DFT results

Ni2CuAl3 in P4/mmm | rev-vdW-DF2 | density of states within about 0.2 eV of the Fermi level: 0.314 states/eV per atom
Fr5BrClI3 in Cm, no. 8 | DFT-PBEsol | energy of mixing from Fr5Br2I3 and Fr5Cl2I3 in the C2/m structure: 0.282 meV/atom
MgLa2Cu2 in P4/mbm | DFT-PBEsol | volume: 24 Å³/atom; vs experiment: volume = 24.86 Å³/atom (diffraction)
RbScS2 in R-3m, no. 166 | DFT-PBEsol | volume: 23 Å³/atom; vs experiment: volume = 23.98 Å³/atom (293 K, diffraction)
TiW2NbO8 in Pmmm, neutral W vacancy (site 1 of 2), 36-atom cell | DFT-PBEsol (remark: doubtful: the cell isn't fully relaxed) | density of states within about 0.4 eV of the Fermi level: 0.382 states/eV per atom
PtAu3, (110) slab, ~8 Å thick ({100} of the parent cubic lattice), outermost Au replaced by Cu | DFT-r2SCAN | density of states within about 0.2 eV of the Fermi level: 0.439 states/eV per atom
MgZrPd2 in P4/mmm | PET-OMAD-S (machine-learned potential) | bulk modulus: 88 GPa
TiTaPt2Cu4 in Pmm2, no. 25 | DFT-PBEsol | volume: 14 Å³/atom
titanium dichloride in R3m, no. 160 | DFT (LDA) (remark: doubtful) | hole mass (harmonic mean over directions): 0.894 m_e
yttrium monoxide(10-10) slab in R-3m, no. 166, thickness t = 10.3 Å | DFT-r2SCAN | mean distance to the nearest neighbour: 2.168 Å | distance between the film's outermost nuclei: 9.906 Å | shortest distance between two atoms: 2.057 Å
Al3N2P in Cm, Si substituting for Al (site 5 of 6), 1 in 36 | DFT (LDA) (remark: doubtful: it includes the strain energy of another functional's geometry) | substitution energy: 1.0 eV
NiCuZnAl(110) slab in P4mm, no. 99, thickness t = 4.1 Å | r2SCAN+rVV10 | calculated band gap: 0.0 eV
La3Ru in Pnma, Zr substituting for La (site 1 of 2), 4.17% Zr | DFT-r2SCAN | lattice constant a: 7.246 Å | lattice constant b: 10.07 Å | lattice constant c: 6.732 Å | mean distance from the doped site to its 2 nearest neighbours: 2.620 Å | change in volume per atom: -1.493 %
ScCuGe(10-10) slab in P-62m, no. 189, thickness t = 22.3 Å | DFT-r2SCAN | work function: 3.1 eV
B20 RuGe, Cl incorporated on the Ge sublattice, 25% Cl substitution | DFT-PBEsol | net spin moment of the cell: 0.902 μB | largest spin moment on one atom: 0.209 μB
LaPtPd4 in Cmmm, no. 65 | DFT-PBEsol | bulk modulus: 160 GPa